Simulation summary

Sc$_{2}$GaN$_{3}$ (P$\bar{3}$m1) | PBEsol | volume: 11 Å³/atom
Ag$_{3}$Cu$_{9}$Sn$_{4}$ (Pm), +4.5% uniaxial strain along [001], other dimensions held | RPBE | uniaxial stress, positive in tension: 4.124 GPa
ordered Ga$_{0.5}$Al$_{0.5}$Sb (P$\bar{4}$m2) | PBE+D3 | theoretical smallest direct gap: 0.453 eV
NaTlSb$_{2}$Te$_{4}$ (C2/m) | PBE+D3 | theoretical smallest direct gap: 0.699 eV
ordered Ta$_{0.5}$Nb$_{0.5}$VO$_{5}$ (Pm), +2.25% shear strain between [010] and [100] | PBE | theoretical smallest direct gap: 1.864 eV
YScAl$_{2}$P$_{4}$ (R$\bar{3}$m) | PET-OMAD-S (machine-learned potential) (remark: without LO-TO splitting) | highest zone-center phonon frequency: 359 cm-1
PbGe (F$\bar{4}$3m) | PBEsol | density: 7.354 g/cm³ | mean distance to the nearest neighbour: 2.738 Å | lattice constant a: 6.322 Å | mean distance from the Pb site to its 4 nearest neighbours: 2.738 Å
SnZrWSe$_{6}$ (P3m1) | PBEsol | theoretical band gap: 0.0 eV
AuAlI4 (R-3m), at 2 GPa | PBE+D3(BJ) | lattice constant a: 4.023 Å | lattice constant c: 37.40 Å | density: 6.953 g/cm³ | mean distance to the nearest neighbour: 2.870 Å | shortest distance from Al to its first shell of neighbours: 2.849 Å | longest distance from Al to its first shell of neighbours: 2.849 Å
Cu$_{8}$O$_{3}$S (P$\bar{4}$2m), +2% uniaxial strain along [110] | PBEsol | hole mass (harmonic mean over directions): 0.324 m_e | energy relative to the unstrained cell: -0.029 meV/atom | uniaxial stress, positive in tension: -0.017 GPa
A15 Mo$_{3}$Ga, at 1.5 GPa | PBE | density of states within about 0.2 eV of the Fermi level: 0.469 states/eV per atom
Co$_{2}$Pd (P$\bar{3}$m1), -2% biaxial strain in the (0001) plane | PBEsol | net magnetic moment: 1.2 μB/atom
ordered Si$_{0.5}$Ge$_{0.5}$ (P3m1) | Tersoff (force field) | volume: 21 Å³/atom
Cs$_{2}$AuInBr$_{6}$ (I4/mmm) | MACE-MPA-0 (machine-learned potential) (remark: without LO-TO splitting) | highest zone-center phonon frequency: 208 cm-1
α-BiB3O6 (C2), -1.6% uniaxial strain along [001] | PET-OMAD-S (machine-learned potential) | volume: 11 Å³/atom; vs measured: unstrained BiB3O6 (C2): volume 11.13 Å³/atom (diffraction)
CsCoF$_{3}$ (C2) | PBE+U | largest spin moment on one atom: 2.800 μB
ordered W$_{0.5}$Mo$_{0.5}$ (Cmmm) | WC | lowest optical phonon at the zone centre (negative if imaginary): 142.6 cm⁻¹
VS$_{2}$, two-dimensional structure | PBE | mean distance to the nearest neighbour: 2.352 Å | height between the outermost atoms: 2.939 Å | lattice constant a: 3.181 Å | mean distance from the S site to its 3 nearest neighbours: 2.352 Å
Li$_{6}$TiV$_{2}$F$_{18}$ (C2) | r2SCAN | net magnetic moment: 0.1 μB/atom
YIn$_{3}$ (Fm$\bar{3}$m), at 3 GPa | optB88-vdW | theoretical band gap: 0.0 eV; vs measured: YIn3 (Pm-3m) at ambient pressure: band gap 0 eV (a metal, no gap)
InGaSe$_{3}$ (P6$_{3}$/mmc) | r2SCAN | volume: 25 Å³/atom
PbHg$_{2}$ZnTe$_{4}$ (Pmm2), +0.5% biaxial strain in the (001) plane | PBEsol | longest distance from Hg to its first shell of neighbours: 2.941 Å | strain normal to the (001) plane: -0.802 %
SnGe (R-3m) | PBE | volume: 30 Å³/atom
TiTa$_{2}$ (P$\bar{3}$m1) | PBE | volume: 18 Å³/atom